Simulation summary

Within r²SCAN+rVV10, ScAs3S6 (space group P-1, #2) is found to have a V/N of 25.7 Å3/atom.
ScTa3N6 (space group P2_1/c, #14) was studied in r²SCAN, where its V/N equals 10.2 Å3/atom.
Within r²SCAN, MnCo2Ge2 (space group P-3m1, #164) is found to have a V/N of 13.4 Å3/atom.
Cr3ReO8 (space group P-3m1, #164) was studied in HSE, where its V/N equals 10.1 Å3/atom.
Within r²SCAN, ZnGeN2 (space group I-42d) is found to have a V/N of 11.3 Å3/atom. As measured, ZnGeN2 (Pna21) has a volume of 11.40 Å³/atom (diffraction).
NiFe2SiO6 (space group Cmme, #67) was studied in r²SCAN+U, where its V/N equals 10.3 Å3/atom.
RhZrSbSe5 (space group Pm, #6) was studied in r²SCAN+rVV10, where its V/N equals 22.8 Å3/atom.
Within HSE, Ni2HfO3(O2) (space group Pnnm) is found to have a V/N of 9.8 Å3/atom.
Within r²SCAN+rVV10, NaIn2Bi (space group Pmma, #51) is found to have a V/N of 26.8 Å3/atom.
Within r²SCAN, Ti2Sb (space group I4/mmm) is found to have a V/N of 18.9 Å3/atom.
Within r²SCANh, Ti3V10O16 (space group R-3m) is found to have a V/N of 10.6 Å3/atom.
MgRu5 (space group C2/m, #12) (ISPIN = 1) was studied in r²SCAN, where its V/N equals 14.3 Å3/atom.